Computed values

CoCuNi (P4/nmm) | MACE-MPA-0 (machine-learned potential) | elastic constant C44 119.1 GPa | Poisson's ratio (Hill average) 0.294 | longitudinal speed of sound in a polycrystal 5.872 km/s | transverse speed of sound in a polycrystal 3.169 km/s | elastic Debye temperature 469.7 K
CaS6SnSr4 (C2/m) | WC (remark: doubtful) | mean electron effective mass 0.45 electron masses
C2H8N4O3 (P2_1/c), under 2 GPa pressure | rVV10 | calculated smallest direct gap 5.009 eV
MgPbSSe (R3m), ordered R3m structure with 50% unlike-atom pairs | hybrid DFT (HSE06) | energy relative to the R-3m order -5.401 meV/atom
Ag3ZrSe4 (Pc) | optB88-vdW (remark: doubtful: it includes the strain energy of another functional's geometry) | formation energy -0.4 eV per atom
CO2Ti6 (P-31m) | PBEsol+DMFT | largest lasting moment of a d shell in the paramagnet 0.137 μB | largest instantaneous moment of a d shell 1.592 μB | mass enhancement of the quasiparticles 1.221
Co3NiRu3 (I4mm) | DFT (r2SCAN) (remark: doubtful) | volume 12 Å³ per atom
La2CuIrAs2O2 (P-4m2), -3% biaxial strain in the (001) plane | DFT-PBEsol | volume 17 Å³ per atom
Bi2O2Se (I4/mmm), -1.6% uniaxial strain parallel to [100] | hybrid DFT (HSE06) | lattice constant c 12.29 Å | density 9.610 g/cm³ | mean distance to the nearest neighbour 2.491 Å | shortest distance from Se to its first shell of neighbours 3.273 Å | longest distance from Se to its first shell of neighbours 3.901 Å | mean transverse strain 0.489 % [experiment: unstrained Bi2O2Se (tetragonal layered, I4/mmm): a = 3.88, c = 12.16 Å]
AgSnSr (P-62m) | DFT (r2SCAN) | formation energy -0.5 eV per atom
Cu4Cd2SnSiS2Se6 (Cm), +2% uniaxial strain along [001] | r2SCAN0 | calculated band gap 2.1 eV
Pb4Se7TeZn4 (P3m1), using the Cd4Zn4Se7Te cell parameters | hybrid DFT (HSE06) | calculated band gap 0.6 eV
NbRb3SeTe3 (R3m) | DFT-PBEsol | lowest optical phonon at the zone centre (negative if imaginary) 36.38 cm⁻¹
Ag2CdSTe (P3m1) | PET-OMat-S (machine-learned potential) (remark: without LO-TO splitting) | highest zone-center phonon frequency 252 cm⁻¹
AlFeH6K (P312) | TASK | mean electron effective mass 1.45 electron masses
zircon GdO4V, -2.4% uniaxial strain parallel to [001] | MACE-MPA-0+D3(BJ) (machine-learned potential) | energy relative to the unstrained cell 6.498 meV/atom | uniaxial stress, positive in tension -6.178 GPa